Simulation summary

Calculations on AlCu (R-3m) with r2SCAN+D3(BJ) yield a near-Fermi-level density of states (DOS, window half-width ≈ 0.2 eV) of 0.294 states/eV per atom and an avg. Fermi velocity vF of 9.715 10⁵ m/s.

With SevenNet-0+D3(BJ) (machine-learned potential), we obtain for Bi3SbSe2Te4 (Cm) a shear modulus (VRH average) of 13.24 GPa, a VRH-averaged elastic modulus E of 36.09 GPa and a VRH Poisson's ratio of 0.363.

With DFT (LDA), we obtain for a neutral Al vacancy in Mo3Al2C (P4132) (24-atom cell, from the pure elements) (remark: doubtful: it includes the strain energy of another functional's geometry) an E_form of 1.10 eV.

With DFT (PBEsol), we obtain for In2Ga2AlAs3P2 (Cm) a harmonic mean of the directional hole effective masses of 0.118 m_e and an alloy formation enthalpy from the Cm parent compounds In2Ga2AlP5 and In2Ga2AlAs5 of 6.612 meV atom⁻¹.

With DFT (r2SCAN), we obtain for a substitutional phosphorus atom in a sheet of C (1/32 substitution) a CBM depth below vacuum of 4.06 eV.

Calculations on a zinc-on-aluminum substitution (next to 2 Co and 6 Ni) in CoNi2Al3 (P-3m1) (1/18 substitution) with PET-OMat-S (machine-learned potential) yield a substitution energy E_sub of 0.81 eV.

With DFT (PBEsol), we obtain for the rock-salt PbTe (110) surface (11.4 Å thick layer) an average nearest-neighbour interatomic distance of 3.119 Å, a distance between the top and bottom atomic planes of the slab of 9.068 Å and a minimum interatomic distance of 3.067 Å.

Calculations on TaW2Mo2N5 (P3m1) with PBEsol+U yield a near-Fermi-level density of states (DOS, window half-width ≈ 0.4 eV) of 0.477 states/eV per atom.

Calculations on the Ta2MoCo (110) surface (Fm-3m) (4.5 Å thick layer) with DFT (PBE) yield a near-Fermi-level density of states (DOS, window half-width ≈ 0.2 eV) of 1.318 states/eV per atom and a maximum atom-resolved spin moment of 0.001 μB.

With MACE-MPA-0 (machine-learned potential), we obtain for InGaSc2Al4O12 (P-1) a heat of formation of -2.78 eV atom⁻¹.

With DFT (PBE), we obtain for a silicon-on-phosphorus substitution in Sr2ZnP2 (C2/c) (1/12 substitution) a lattice parameter a of 9.026 Å, a unit-cell parameter b of 12.57 Å, a c of 6.245 Å, an average distance from the dopant site to its 2 nearest neighbors of 2.496 Å and a relative change in volume per atom of 0.832 %.

With CHGNet 0.3.0 (machine-learned potential), we obtain for the corundum-type In2O3 (0001) surface (R-3c) (4.9 Å thick layer) a surface energy per unit area of 0.76 J/m2.

Calculations on a 2D sheet of CdI2-type HfS2 (1-layer-thick film) with optB88-vdW yield a harmonic mean of the directional hole effective masses of 0.265 m_e.

Calculations on SnPbGe2Se2S2 (P1) with DFT (PBEsol) yield an average distance from Pb to its 6 nearest neighbors of 2.962 Å.

Calculations on the (100) surface of CdZn2S3 (I-4m2) (7.9 Å film) with hybrid DFT (HSE06) yield a CBM depth below vacuum of 3.59 eV.

With optB88-vdW, we obtain for a zinc-on-gallium substitution (site 4 of 8) in Ga8As7Sb (Cm) (1/24 substitution) (remark: doubtful: it includes the strain energy of another functional's geometry) a substitution energy E_sub of 0.52 eV.

With DFT (LDA), we obtain for a neutral hydrogen vacancy (next to 2 In) in BiInH6 (P4/mmm) (supercell size: 32 atoms) a near-Fermi-level density of states (DOS, window half-width ≈ 0.4 eV) of 0.113 states/eV per atom.

With WC, we obtain for TiZrSn2S8 (C2/m) (remark: doubtful: it includes the strain energy of another functional's geometry) an alloy formation enthalpy from the R-3m parent compounds TiSn3S8 and TiZr3S8 of 31.30 meV atom⁻¹.

With DFT (PBEsol), we obtain for the Sr2TiSnO6 (100) surface (I4/m) (5.6 Å thick layer) a CBM depth below vacuum of 2.44 eV.

Calculations on Cd4Se3S (Pm-3m) with DFT (LDA) yield a near-Fermi-level density of states (DOS, window half-width ≈ 0.4 eV) of 0.170 states/eV per atom.

With PBE+D4, we obtain for the BaCd2P2 (10-11) surface (P-3m1) (3.4 Å thick layer) a CBM depth below vacuum of 2.68 eV.

Calculations on the TiNbRu2 (110) surface (P4/mmm) (4.4 Å thick layer) with DFT (PBE) yield a near-Fermi-level density of states (DOS, window half-width ≈ 0.2 eV) of 0.908 states/eV per atom.

Calculations on the In2GaPSb2 (010) surface (Imm2) (13.3 Å thick layer) with PBE+D3(BJ) yield a calculated band gap of 0.00 eV.

With DFT (PBEsol), we obtain for rock-salt TiN (remark: doubtful: it includes the strain energy of another functional's geometry) a heat of formation of -1.97 eV atom⁻¹. Experimentally, it has a formation enthalpy of -338.1 kJ/mol (298 K).